K8Pb3MgCl16 (space group C2/m, no. 12) by r2SCAN+rVV10 => atomic volume 29 A^3/atom
Cu2NiO4 (space group C2/c) by r2SCAN => atomic volume 10 A^3/atom
SnGe26Te27 (space group Fm-3m, no. 225) by HSEsol => atomic volume 26 A^3/atom
Th3RuTe2 (space group C2/m) by r2SCAN+rVV10 => atomic volume 30 A^3/atom
Y4TaN5 (space group I4) by r2SCAN+rVV10 => atomic volume 14 A^3/atom
HoNiGa4 (space group Cmcm, no. 63) by r2SCAN => atomic volume 17 A^3/atom; vs observed: volume 16.76 Å³/atom (diffraction)
Ca2Pt2Al (space group C2/c, no. 15) by r2SCAN => atomic volume 21 A^3/atom
wolframite-type indium orthovanadate by r2SCAN => atomic volume 11 A^3/atom; vs observed: InVO4 (Cmcm): volume 13.53 Å³/atom (diffraction)
SmCu3Fe4O12 (space group Im-3, no. 204) by r2SCAN => atomic volume 10 A^3/atom; vs observed: volume 10.03 Å³/atom (100 K, diffraction)
CaZn2F6 (space group P-31m, no. 162) by r2SCAN+rVV10 => atomic volume 13 A^3/atom
Co2AsTe2 (space group P63/mmc) by PBEsol => atomic volume 18 A^3/atom
Ruddlesden-Popper Sr3Hf2O7 (space group Cmc2_1, no. 36) by r2SCAN => atomic volume 15 A^3/atom
TiW2Re (space group F-43m, no. 216) by r2SCAN => atomic volume 15 A^3/atom
Ca2SnBr6 (space group R-3m) by r2SCAN+rVV10 => atomic volume 33 A^3/atom
SrFe2(P2O7)2 (space group P-1) by r2SCAN+U+rVV10 => atomic volume 12 A^3/atom; vs observed: volume 12.15 Å³/atom (298 K, diffraction)
Zn2AlO2N (space group Cmc2_1, no. 36) by r2SCAN+rVV10 => atomic volume 11 A^3/atom
KSb2Se4 (space group P-1, no. 2) by r2SCAN+rVV10 => atomic volume 29 A^3/atom
211 MAX phase Ta2AlC by r2SCAN => atomic volume 14 A^3/atom
TiW12Mo11O48 (space group Cmmm, no. 65) by r2SCAN+U => atomic volume 12 A^3/atom
AcAlO3 (space group Pm-3m, no. 221) by HSE06 => atomic volume 11 A^3/atom
NpPd8 (space group I4/mmm, no. 139) by r2SCAN => atomic volume 16 A^3/atom
Cd2ZnTe2Se (space group Cmc2_1, no. 36) by r2SCAN+rVV10 => atomic volume 30 A^3/atom
C6O3N6 (space group P21) by r2SCAN+rVV10 => atomic volume 13 A^3/atom
Nd3MnBi5 (space group P6_3/mcm, no. 193) by r2SCAN+rVV10 => atomic volume 29 A^3/atom; vs observed: volume 28.09 Å³/atom (193 K, diffraction)
CaPtCd (space group Pnma, no. 62) by r2SCAN+rVV10 => atomic volume 22 A^3/atom
Sr2ZnTeO6 (space group P2_1/c, no. 14) by HSE06 => atomic volume 13 A^3/atom
ScZr2Sb (space group Cmcm, no. 63) by r2SCAN => atomic volume 23 A^3/atom
YMn7O12 (space group Im-3) by r2SCAN => atomic volume 10 A^3/atom
AcIr6Si4 (space group P-6m2) by r2SCAN => atomic volume 15 A^3/atom
Pd3Te2 (space group R32, no. 155) by revTPSS => atomic volume 21 A^3/atom
cubic double perovskite barium zinc tungstate by r2SCAN+rVV10 => atomic volume 13 A^3/atom; vs observed: volume 13.37 Å³/atom (diffraction)
Co8Ni8Si32B (space group P4/mmm, no. 123), NM calculation by r2SCAN => atomic volume 12 A^3/atom